HSEsol gives AlInGaB3N3P3 (space group P3, trigonal) a calculated band-gap energy of 1.3 eV.
GGA-PBE predicts that a (001)-oriented fcc nickel surface (3.5-Å-thick slab) has an average DOS within approximately ±0.2 eV of the Fermi level of 1.599 states/eV per atom, a spin polarization ratio near the Fermi energy of -75.66 % and a max. atomic spin moment ms of 0.692 μ_B.
PET-OMat-S (machine-learned potential) predicts that InS (space group I4/mcm) has an E_f of -0.5 eV/atom. Measurements on InS (Pnnm) find a formation enthalpy of -140.6 kJ/mol (298 K).
GGA-PBEsol gives the point defect I_Se in ordered CdTe0.75Se0.25 (space group P-43m, cubic) (1-in-4 replacement) an a of 6.450 Å, an average nearest-neighbor distance at the 4-coordinate dopant site of 3.062 Å and a change in cell volume per atom of 2.731 %.
SevenNet-0 (machine-learned potential) predicts that the point defect O_N (site 10 of 16) in ordered Si1.25Ge1.75N4 (space group P1, triclinic) (1-in-16 replacement) has a substitution energy of -1.5 eV.
r2SCAN+D3(BJ) predicts that a freestanding sheet of MnS2 (manganese disulfide) (space group P-1, triclinic) (1L) has a harmonic mean of the directional hole effective masses of 1.704 m_e.
GGA-PBEsol gives ordered Hf0.5Zr1.5NbZn3 (space group Cmm2, orthorhombic) a volume per atom of 17 A^3/atom.
HSE06@PBE predicts that a (10-10)-oriented surface of SiO2 (silica) (space group R32, rhombohedral) (9.3-Å-thick slab) has an electron affinity χ of 3.7 eV. Experimentally, SiO2 (phase not stated) has an electron affinity of 0.9 eV.
rSCAN gives ordered Ta0.25Nb0.75N (space group C2, monoclinic) a volume per atom of 11 A^3/atom.
GGA-PBEsol gives a (001)-oriented B1 lanthanum monosulfide surface (8.7-Å-thick slab) a surface energy γ of 0.6 J/m2.
GGA-PBEsol predicts that a neutral Mg vacancy in a sheet of MgI2 (36-atom cell) has a geometric thickness (center to center of the outermost atoms) of 3.388 Å, an average outward breathing displacement of the defect's nearest neighbours of 0.051 Å and a maximum change in position of a host atom of 0.079 Å.
GGA-PBEsol predicts that a thin (11-20)-oriented layer of TaN (tantalum nitride) (t ≈ 10 Å, outermost Ta atoms replaced with Nb) has an electron work function of 4.1 eV.
LDA gives a (010)-oriented TiVCo2Si2 surface (space group P2_1/m, monoclinic) (5.4-Å-thick slab) a mean nearest-neighbour (NN) spacing of 2.278 Å, a distance between the top and bottom atomic planes of the slab of 3.895 Å and a minimum interatomic distance of 2.151 Å.
GGA-PBEsol gives ordered Mg0.8Zn0.2O (space group I4/mmm, tetragonal) an electron effective mass of 0.34 m_e.
GGA-PBE gives the (10-10) surface of Au2CuSn3 (space group P-3m1) (7.4 Å film) an electron work function of 4.2 eV.
PW91 gives the neutral point defect Va_As (next to 4 In) in In2AlAs3 (space group P3m1, trigonal) (supercell of 24 atoms) (remark: doubtful: the moment doesn't fit the electron count, so bands are partly filled on this k-mesh) a net spin magnetization integrated over the cell of 0.776 μ_B and a max. atomic spin moment ms of 0.056 μ_B.
GGA-PBEsol predicts that Pb substituting for Bi in Ni2AsBi (space group P-6m2) (1 in 8) has an average DOS within approximately ±0.4 eV of the Fermi level of 0.597 states/eV per atom.
GGA-PBE predicts that 24R-silicon carbide has a calculated maximum gap around the Fermi energy of 1.709 eV and a calculated E_gap (HOMO-LUMO) of 1.709 eV. Experiment gives it a band gap of 2.73 eV (24-layer polytype, optical).
GGA-PBE gives In3P2As (space group Imm2) (remark: doubtful: the gap is so narrow that the bands may be crossed or inverted) a calculated band-gap energy of 0.1 eV.
PBE+D2 gives ZrCl4 (zirconium tetrachloride) (space group P2/c, monoclinic) (remark: doubtful: it includes the strain energy of another functional's geometry) an E_f of -1.9 eV/atom. As measured, it has a formation enthalpy of -234.17 kcal/mol (298 K, chlorination calorimetry).
GGA-PBEsol predicts that a (11-20)-oriented ordered Ge0.25Si0.75 surface (space group P3m1, trigonal) (15.6 Å layer with hydrogen surface passivation) (remark: doubtful: it includes the strain energy of another functional's geometry) has an excess energy per unit surface area vs. the bulk and free H2 molecules of 0.215 J/m2.
revPBE gives a (110)-oriented LaB5P surface (space group P4mm, tetragonal) (8.9-Å-thick slab) an electron work function of 3.7 eV.
r2SCAN+D3(BJ) gives ZrMoS4 (space group Cm) a volume per atom of 20 A^3/atom.
PBE0@PBE predicts that the (010) surface of MgZn2O3 (space group Imm2) (19.4 Å film) has a calculated direct gap Eg,dir of 4.033 eV. Experimentally, MgZn2O3 (alloy, P63mc) has a band gap of 3.99 eV (film, optical transmission).
GGA-PBEsol gives the point defect C_N (next to 4 Al and 2 Sc) in ordered Sc0.6Al0.4N (space group Immm, orthorhombic) (10% C-doped) an a of 3.056 Å, a unit-cell edge length b of 4.405 Å, a c-axis length of 15.19 Å, an average nearest-neighbor distance at the 6-coordinate dopant site of 2.150 Å and a change in cell volume per atom of 1.334 %.
GGA-PBEsol gives AgCu3O2 (space group Cmce) an E_f of -0.3 eV/atom.
GGA-PBEsol gives the point defect Ba_Cs in cubic cesium zirconium iodide (25% Ba-doped) a net spin magnetization integrated over the cell of 1 μ_B and a max. atomic spin moment ms of 0.348 μ_B.
GGA-PBEsol predicts that HfTiSi4 (space group P21/m) has a volume per atom of 15 A^3/atom.
LDA predicts that a (010)-oriented Cd5HgS6 surface (space group Cm, monoclinic) (6.3-Å-thick slab) has a valence band maximum below the vacuum level of 5.8 eV.
rSCAN gives a (100)-oriented γ-TaNO surface (12.4-Å-thick slab) a calculated direct gap Eg,dir of 2.834 eV. Measurements on bulk TaNO (C2/m) find a smallest direct gap of 2.59 eV (powder, optical).
GGA-PBEsol gives Ba2F2ICl (space group P4mm, tetragonal) a mass density of 4.987 g cm⁻³, a mean nearest-neighbour (NN) spacing of 2.879 Å, an average distance from I to its 18 nearest neighbors of 3.957 Å and an average distance from Cl to its 18 nearest neighbors of 3.796 Å.
GGA-PBE predicts that a (11-20)-oriented Nb3VN4 surface (space group P-6m2, hexagonal) (7.3-Å-thick slab) has an electron work function of 3.5 eV.